C3H3F3N4 (P21/c): calculated and measured properties

Volume. Calculations give 9.95 Å³/atom with r2SCAN+rVV10. Measurements give 10.73 Å³/atom (153 K, diffraction).